Simulation summary

DFT (PBEsol) run on HfZr2TiO8 (C2/m) finished: lattice constant a = 9.529 Å, lattice constant b = 6.322 Å, lattice constant c = 4.788 Å, density = 6.180 g/cm³, mean distance to the nearest neighbour = 2.012 Å, β of the conventional cell = 90.18 °
DFT (PBEsol) run on Pt-Ni-Cu compound PtNiCu₃ (R3m), +3% biaxial strain in the (0001) plane finished: lattice constant a = 2.688 Å, lattice constant c = 30.15 Å, density = 11.74 g/cm³, mean distance to the nearest neighbour = 2.502 Å, shortest distance from Pt to its first shell of neighbours = 2.611 Å, longest distance from Pt to its first shell of neighbours = 2.688 Å
DFT (r2SCAN) run on copper cadmium tin oxide Cu₂CdSnO₄ (C2/m), +0.75% biaxial strain in the (001) plane finished: lattice constant a = 11.88 Å, lattice constant b = 3.283 Å, lattice constant c = 5.892 Å, density = 6.219 g/cm³, mean distance to the nearest neighbour = 1.925 Å, shortest distance from Sn to its first shell of neighbours = 2.041 Å
PBE+D3(BJ) run on MoSTe (R3m), +2.4% biaxial strain in the (0001) plane finished: lattice constant a = 3.404 Å, lattice constant c = 18.67 Å, density = 6.798 g/cm³, mean distance to the nearest neighbour = 2.533 Å, shortest distance from S to its first shell of neighbours = 2.437 Å, longest distance from S to its first shell of neighbours = 2.437 Å
DFT (PBEsol) run on HgZnS2 (P3m1) finished: lattice constant a = 3.948 Å, lattice constant c = 6.580 Å, density = 6.173 g/cm³, mean distance to the nearest neighbour = 2.378 Å, shortest distance from Zn to its first shell of neighbours = 2.311 Å, longest distance from Zn to its first shell of neighbours = 2.382 Å
DFT (PBEsol) run on rutile RuO₂ finished: lattice constant a = 4.466 Å, lattice constant c = 3.094 Å, density = 7.160 g/cm³, mean distance to the nearest neighbour = 1.934 Å, shortest distance from Ru to another atom = 1.934 Å; vs measured: a = 4.51, c = 3.11 Å (tetragonal), density = 6.97 g/cm³ (rutile)
DFT (PBEsol) run on Mn-Fe-Co-Ni compound MnFeCo₂Ni₄ (Pmm2), +2.25% biaxial strain in the (001) plane finished: lattice constant a = 3.555 Å, lattice constant b = 3.570 Å, lattice constant c = 6.815 Å, density = 8.898 g/cm³, mean distance to the nearest neighbour = 2.449 Å, shortest distance from Ni to its first shell of neighbours = 2.431 Å
DFT (PBEsol) run on platinum palladium nickel germanide PtPdNi₂Ge₄ (Pm), -0.75% uniaxial strain along [010] finished: lattice constant a = 5.494 Å, lattice constant b = 3.528 Å, lattice constant c = 6.019 Å, density = 10.10 g/cm³, mean distance to the nearest neighbour = 2.387 Å, shortest distance from Pt to its first shell of neighbours = 2.490 Å
PBE+D3(BJ) run on 2H-TaS₂ (P6₃/mmc) finished: lattice constant a = 3.300 Å, lattice constant c = 11.74 Å, density = 7.351 g/cm³, mean distance to the nearest neighbour = 2.467 Å, shortest distance from Ta to another atom = 2.467 Å; vs measured: a = 3.317, c = 12.11 Å (powder XRD), density = 6.86 g/cm³ (hexagonal)
DFT (PBE) run on hafnium titanium vanadium sulfide HfTi₂VS₈ (Pmmm), +1% biaxial strain in the (100) plane finished: lattice constant a = 3.426 Å, lattice constant b = 8.446 Å, lattice constant c = 8.489 Å, density = 3.933 g/cm³, mean distance to the nearest neighbour = 2.395 Å, shortest distance from Ti to its first shell of neighbours = 2.363 Å
PBE+U run on Eu2Al2GeS7 (P-421m) finished: lattice constant a = 9.718 Å, lattice constant c = 6.363 Å
DFT (LDA) run on scandium indium nitride Sc₄InN₅ (R3̄m), +1% biaxial strain in the (0001) plane finished: lattice constant a = 3.204 Å, lattice constant c = 38.31 Å, density = 5.332 g/cm³, mean distance to the nearest neighbour = 2.237 Å, shortest distance from N to its first shell of neighbours = 2.216 Å, longest distance from N to its first shell of neighbours = 2.293 Å